DFT results

Calculations on AgPdSrBa (#216) with PBEsol yield an electronic DOS in a window of about ±0.2 eV centered on the Fermi energy of 0.553 states/eV per atom, an average electron speed at the Fermi level of 5.439 10⁵ m/s, a Hill-averaged shear modulus GH of 15.10 GPa, an E_VRH of 39.86 GPa, an elastic modulus C11 of 58.67 GPa and an elastic modulus C12 of 25.90 GPa.
With HSE12s, we obtain for AlCoIrZr (#216) (remark: without LO-TO splitting) a highest Γ-point phonon frequency of 278 cm⁻¹.
With LDA, we obtain for CuHg2InTe4 (Cm) an average volume per atom of 31.0 Å³ per atom.
With vdW-DF-cx, we obtain for AuMoV2 (#123) a calculated energy band gap of 0.00 eV.
Calculations on V4NbTa (#216) (in the ZrNbV4 lattice) with HSE06 yield a calculated energy band gap of 0.00 eV.
Calculations on NbTa3N4 (#187) with PET-MAD-S 1.6 (machine-learned potential) yield a ΔEf of -1.36 eV atom⁻¹.
Calculations on Cd2Mg2CsP3 (#99) with AK13 yield a mh* (harmonic average over directions) of 1.004 m_e.
With HSE06+BSE, we obtain for cubic Cs2NaAlF6 (Fm-3m) (-1% biaxial strain in the (001) plane) a binding energy of the lowest zero-momentum exciton of 1.346 eV and a real part of the complex refractive index at 589 nm with excitonic effects of 1.556.
Calculations on rock salt scandium arsenide with PET-OMAD-S (machine-learned potential) yield a Poisson's ratio (Voigt–Reuss–Hill average) of 0.263, a polycrystalline longitudinal sound velocity of 5.583 km/s, a polycrystalline transverse sound velocity of 3.165 km/s and a Debye temperature from elastic constants of 387.2 K.
With rVV10, we obtain for Mg2Y2Au2AgZn (P-4m2) a ΔEf of -0.58 eV atom⁻¹.
When unstrained MoTe2 (P63/mmc) is measured, the smallest direct gap is 1.03 eV (room-temperature photoluminescence). With DD-r2SCANH, we obtain for 2H-MoTe2 (P63/mmc) (-1.5% uniaxial strain along [0001], other dimensions held) a calculated direct band gap of 1.319 eV.
With MACE-MPA-0 (machine-learned potential), we obtain for gamma-cesium lead iodide a frequency of the lowest Γ-point optical mode (negative values denote imaginary frequencies) of 14.78 cm⁻¹.
With r2SCAN, we obtain for ScAlO3 (P21/m) (+3% biaxial strain in the (100) plane) an E_strain of 16.54 meV atom⁻¹ and an average in-plane stress (tensile positive) of 7.341 GPa.
As measured, Sb2Se2Te (R3m) has a volume of 28.79 Å³/atom (diffraction). Calculations on Sb2Se2Te (#160) with PET-OMat-S+D3(BJ) (machine-learned potential) yield an average volume per atom of 28.0 Å³ per atom.
With PBEsol, we obtain for AgCoSc2 (#123) (at 6 GPa) a calculated energy band gap of 0.00 eV.
With rev-vdW-DF2, we obtain for Mg5Sc3 (I4/mmm) a ΔEf of -0.03 eV atom⁻¹.
With PBEsol, we obtain for ZrRb2ClI4Br (#107) (remark: doubtful) an effective mass of electrons of 0.99 m_e.
Calculations on AlTi2HfB (#123) with r2SCAN+SOC yield a ΔEf of -0.43 eV atom⁻¹.
With GW (G0W0 from PBE), we obtain for HgAu2SiS3Se (#8) a calculated direct band gap of 1.523 eV.
With PBEsol, we obtain for Al3GaBAs5 (#160) (-0.75% biaxial strain parallel to (0001)) a calculated direct band gap of 0.277 eV.
Measurements on YTaO4 (P2/c) find a formation enthalpy of -2067 kJ/mol (M' monoclinic, powder, 298 K, oxide melt solution calorimetry with literature oxide enthalpies). Calculations on M'-yttrium tantalate with HSE06 yield a ΔEf of -3.41 eV atom⁻¹.
With r2SCAN, we obtain for 1T-vanadium ditelluride (#164) (under +4.5% shear between [1-100] and [11-20]) a magnetic moment of 0.43 Bohr magnetons per atom.
Measurements on unstrained Sn2Au (Pbca) find a band gap of 0 eV (a metal, no gap). Calculations on Sn2Au (#166) (under +0.75% shear between [11-20] and [0001]) with PBEsol yield a calculated energy band gap of 0.00 eV.
Calculations on Ca3BN3 (#123) with r2SCAN0 yield a calculated direct band gap of 2.289 eV.
Calculations on Ni2CoBa6Ge3 (#8) with r2SCAN yield an electronic DOS in a window of about ±0.4 eV centered on the Fermi energy of 0.652 states/eV per atom and a spin polarisation near the Fermi level of -3.45 %.
With HSE06, we obtain for SnHfScN (#187) an electronic DOS in a window of about ±0.2 eV centered on the Fermi energy of 0.289 states/eV per atom.
Calculations on W2Co6Al3Cu (I4mm) with PET-OMat-S (machine-learned potential) yield a Hill-averaged shear modulus GH of 106.9 GPa, an E_VRH of 272.6 GPa, a highest Γ-point phonon frequency of the simulation cell of 405.1 cm⁻¹, a ΔH_mix relative to WCo3Al2 (P4/mmm) and WCo3Cu2 (P4/mmm) of -1.386 meV atom⁻¹, a Poisson's ratio (Voigt–Reuss–Hill average) of 0.275 and a polycrystalline longitudinal sound velocity of 5.882 km/s.
Experimentally, N2 (Pa-3) at ambient pressure has a highest zone-centre phonon of 2328 cm⁻¹ (Raman). With HSE06+D3, we obtain for alpha-N (Pa-3) (at 4.5 GPa) (remark: without LO-TO splitting) a highest Γ-point phonon frequency of 2577 cm⁻¹.
Calculations on InAl5AsSb5 (P3m1) (-1.5% biaxial strain in the (11-20) plane) with r2SCAN yield an E_strain of 4.859 meV atom⁻¹ and an average in-plane stress (tensile positive) of -1.791 GPa.
Calculations on SnCdSiO5 (#15) (at 16 GPa) with PBEsol yield an average volume per atom of 10.9 Å³ per atom.
With r2SCAN, we obtain for In2Al3As3Sb2 (Imm2) a frequency of the lowest Γ-point optical mode (negative values denote imaginary frequencies) of 38.29 cm⁻¹, an isotropic average of the lattice thermal conductivity tensor at 300 K of 12.44 W/(m·K) and an isotropic average of the lattice thermal conductivity tensor at 300 K in the absence of isotopic disorder of 12.53 W/(m·K).
Calculations on SnZnBa (#12) with r2SCAN+SOC yield a ΔEf of -0.54 eV atom⁻¹.